[MACE-MPA-0 (machine-learned potential)] titanium cobalt palladium germanide Ti3CoPd2Ge3 in Amm2: volume = 15.1 A^3/atom
[PET-OMat-S (machine-learned potential)] titanium cobalt silicide Ti3Co2Si3 in Cmcm, uniaxially strained by +2.4% along [010]: volume = 13.7 A^3/atom
[PET-OMat-S (machine-learned potential)] strontium titanium oxide SrTiO3 in P4mm: volume = 12.3 A^3/atom; vs experiment: SrTiO3 (Pm-3m): volume = 11.91 Å³/atom (diffraction)
[rev-vdW-DF2] GePoTe in P21/m: volume = 30.0 A^3/atom
[r2SCAN+rVV10] cesium cadmium fluoride Cs2CdF4 in I4/mmm: volume = 20.6 A^3/atom
[optB86b-vdW] HfZr3Pb2As2 in P3m1: volume = 22.6 A^3/atom
[PBEsol] NbWB2 in P-1 (remark: doubtful: it relaxed to a cell whose proportions differ from the given one's by over 8%): volume = 10.7 A^3/atom
[HSE06] scandium niobium oxide ScNbO4 in C2/c: volume = 11.0 A^3/atom